Calculated properties

[LDA against the same mixture] Cs2Li5Zn2Cl11 in R3, no. 146, compare: mixture: ΔE_LDA vs. competing-phase mixture = 48 meV atom⁻¹
[r2SCAN meta-GGA] LuRu2Si2 in I4/mmm, no. 139: bulk elastic modulus = 171 GPa
[r2SCAN+U] SrFe2(SeO3)4 in P2/m, no. 10: site magnetic moment (max.) = 4.02 μ_B, volume magnetization μ0M = 0.00 T, ferromagnetic stabilization energy relative to the lowest competing magnetic order = -11 meV per magnetic atom
[HSEsol] KLiGeF6 in P-31c: ΔHf = -2.91 eV per atom
[r2SCAN with independent particles and G0W0's gap, at 808 nm] ZrCuSiAs-type LaZnAsO, gap: G0W0, wavelength: 808, thickness: 500: real part of the refractive index at 808 nm (provided the direct gap exceeds the photon energy) = 2.99, birefringence at 808 nm (if below the direct band gap) = 0.205
[PBE+U linear response] LuMn2Te5 in P4/nmm, no. 129, transition: Néel: linear-response Curie–Weiss temperature ΘCW = -1161 K, energy width of the spin-wave dispersion from a linear-response (LR) calculation = 79 meV, spin-wave velocity vsw from linear-response theory = 24.5 km/s
[r2SCAN+U+V (U and V by linear response)] FeB2O3F2 in P2/c, element: Fe: maximum local magnetic moment (r2SCAN+U+V) = 3.48 μ_B
[r2SCAN meta-GGA] YbPO4 in I41/amd: density = 6.39 g/cm^3, decomposition energy ΔEd (compound minus competing phases) = -162 meV atom⁻¹, cohesive energy of the solid = 5.87 eV per atom
[r2SCAN+U] cobalt(II) pyroarsenate in Cm, no. 8: ΔHf = -1.42 eV per atom
[r2SCAN meta-GGA] KFe2GeAs in I4mm, no. 107: density = 4.54 g/cm^3, cohesive energy of the solid = 3.52 eV per atom, density of states at the Fermi energy = 0.378 per eV per atom
[r2SCAN meta-GGA] hexagonal trisodium bismuthide in P6_3/mmc, no. 194: volume per atom = 30.7 A^3/atom
[r2SCAN+U, with Eu³⁺ and U = 5 eV] EuB3O6 in C2/c, U: 5, valence: 3: r2SCAN+U energy of the highest occupied 4f state = -4.0 eV, lowest-lying empty 4f level position calculated with r2SCAN + Hubbard U = 1.6 eV
[r2SCAN+rVV10] beta-gold monoselenide: density = 9.78 g/cm^3, decomposition energy ΔEd (compound minus competing phases) = -55 meV atom⁻¹, cohesive energy of the solid = 3.35 eV per atom, density of states at the Fermi energy = 0.04 per eV per atom
[r2SCAN meta-GGA] Fe10N9 in P-4m2, no. 115: magnetic moment per atom = 0.00 μB per atom
[a learned potential, Reuss's bound at 300 K, on a structure that the potential relaxed and DFT didn't] Ba4Mo13O14N7 in P4/mmm, no. 123: Reuss bulk modulus at room temperature from a machine-learning interatomic potential = 228.1 GPa
[HSE06+D3] KLa2Cl5 in I4/mcm, no. 140: volume per atom = 25.5 A^3/atom
[r2SCAN meta-GGA] Fr2Ta4O11 in P-3m1: volume per atom = 15.0 A^3/atom
[r2SCAN meta-GGA] NaY2CuS4 in Cmcm, no. 63: ΔHf = -1.87 eV per atom
[r2SCAN meta-GGA] CsMn2Sb2 in Pmmn, no. 59: magnetic moment per atom = 0.00 μB per atom
[r2SCAN+U] ZnVF4 in Cmmm, no. 65: volume per atom = 12.0 A^3/atom
[r2SCAN meta-GGA] Na3CuFe2O6 in C2, no. 5: density = 4.48 g/cm^3, decomposition energy ΔEd (compound minus competing phases) = 48 meV atom⁻¹, cohesive energy of the solid = 4.33 eV per atom
[r2SCAN meta-GGA] VMo4AlB2 in I4/mcm, no. 140: volume per atom = 12.5 A^3/atom
[r2SCAN+rVV10] TlCo2SbO6 in C2/m: volume per atom = 14.5 A^3/atom
[r2SCAN meta-GGA] lithium magnesium nitride in P4_2/mmc, no. 131: theoretical band gap Eg = 2.99 eV [lab value: LiMgN (alloy, Fm-3m): band gap 3.2 eV (photoacoustic spectroscopy)]